DFT results

Within PBE+U, Na2MgVF7 in Imma is found to have a volume of 13 Å³/atom.
Within HSE06@PBE, GeSi2O6 in C222 (-1% equibiaxial strain in (100)) is found to have a computed band gap of 6.4 eV.
Mn6In2CN in P4/mmm was studied in PBEsol, where its net magnetic moment equals 0.8 μB/atom.
Ge3Si3N8 in C2 (+2.4% uniaxial strain along [001]) was studied in GLLB-SC (remark: doubtful), where its hole mass (harmonic mean over directions) equals 1.451 m_e.
Experimentally, unstrained NaSbO3 (R-3) has a volume of 12.92 Å³/atom (diffraction). Within PBEsol, ilmenite sodium metaantimonate in R-3 (+1% equibiaxial strain in (0001)) is found to have a volume of 13 Å³/atom.
Within r2SCAN, CuAu-ordered Ga0.5In0.5P (under 1.5 GPa pressure) is found to have a lattice constant a of 3.977 Å, a lattice constant c of 5.682 Å, a density of 4.553 g/cm³ and a mean distance to the nearest neighbour of 2.410 Å.
ZrTi2FeNi2 intermetallic in P21/m (-1% equibiaxial strain in (001)) was studied in PBEsol, where its density of states within about 0.4 eV of the Fermi level equals 0.745 states/eV per atom, its energy relative to the unstrained cell equals 2.438 meV/atom and its mean in-plane stress, positive in tension equals -2.536 GPa.
Within PBEsol, TiV in Pmmn is found to have a lowest optical phonon at the zone centre (negative if imaginary) of -66.84 cm⁻¹.
Within rev-vdW-DF2, TaNbO5 (tantalum niobium oxide) in Pm (uniaxial strain ∥ [100]: -1%) (remark: doubtful) is found to have a mean electron effective mass of 0.53 m_e.
Within PBE, Sb4GaVO10 in Cm (remark: doubtful) is found to have a hole mass (harmonic mean over directions) of 3.096 m_e.
Within PET-OMat-S (machine-learned potential), GaAlB3N5 in R3m (-1.5% equibiaxial strain in (11-20)) is found to have an energy relative to the unstrained cell of 7.334 meV/atom and a mean in-plane stress, positive in tension of -9.843 GPa.
ordered Si0.5Ge2.5N4 in Pm was studied in PBE (remark: doubtful), where its hole mass (harmonic mean over directions) equals 7.180 m_e.